DFT results

Ta2W4Ru intermetallic (R-3m) / HSE / calculated E_gap: 0.00 eV
cesium potassium lithium telluride (CsKLi2Te2) (P4mm) / HSEsol / calculated E_gap: 2.95 eV
chalcopyrite AgInTe2 / M11 / calculated E_gap: 5.04 eV [observed: band gap = 1.0 eV (bulk)]
h-BN (P63/mmc) / GW (G₀W₀@HSE06) / calculated E_gap: 6.41 eV [observed: band gap = 5.8 eV (hexagonal, direct)]
sodium lead cadmium chloride (Na2PbCdCl6) (R3) / HSE12 / calculated E_gap: 4.91 eV
Ti2Ni3Pd3 (C222) / LAK / calculated E_gap: 0.00 eV
Sc4P3Se (I4/mmm) / optB86b-vdW / calculated E_gap: 0.00 eV
Zr2Cu2GeSiP2 (P-4m2) / GGA-PBEsol / calculated E_gap: 0.00 eV
cobalt nitride (Co2N) (Pnnm), +5.4% shear strain between [010] and [100] / HSE / calculated E_gap: 0.00 eV
SnGeSiO6 (P312), -4.5% biaxial strain in the (0001) plane / HSE / calculated E_gap: 5.03 eV
rock-salt NaF (Fm-3m) / HSE / calculated E_gap: 8.63 eV [observed: band gap = 11.5 eV]
BeCd3STe3 (P3m1) / HSE / calculated E_gap: 1.25 eV
Pb5SeTe4 (C2/m) / optB88-vdW / calculated E_gap: 0.73 eV
Mg4Hg2Te3S3 (P1) / HSE / calculated E_gap: 1.90 eV
silver lead bromide (AgPbBr3) (Pm), -1.2% biaxial strain in the (001) plane / HSE / calculated E_gap: 3.41 eV
Cd4MgZnSe5Te (Cm) / DD-r2SCANH+SOC / calculated E_gap: 1.96 eV
Ca2NiPdIn4 intermetallic (Amm2) / v2-sregTM / calculated E_gap: 0.00 eV
Nb6RhGa intermetallic (Pm-3) / HSE03 / calculated E_gap: 0.00 eV
HfSiGe2O8 (Cmm2) / HSE / calculated E_gap: 4.30 eV
magnesium cadmium zinc sulfide (Mg2Cd2ZnS5) (Imm2) / HSE / calculated E_gap: 3.10 eV
magnesium palladium silicide (Mg2Pd3Si) (R-3m) / HSE / calculated E_gap: 0.00 eV
BiSeI (C2/m), on the lattice of BiSI / MS-PBEl / calculated E_gap: 1.27 eV [observed: unstrained BiSeI (Pnma): band gap = 1.31 eV (single crystal, optical measurement)]
Cs2Se2O5 (P1) / Hartree-Fock / calculated E_gap: 12.35 eV
barium zinc oxide (BaZnO2) (Cmcm), at 5 GPa / GGA-PBEsol / calculated E_gap: 2.40 eV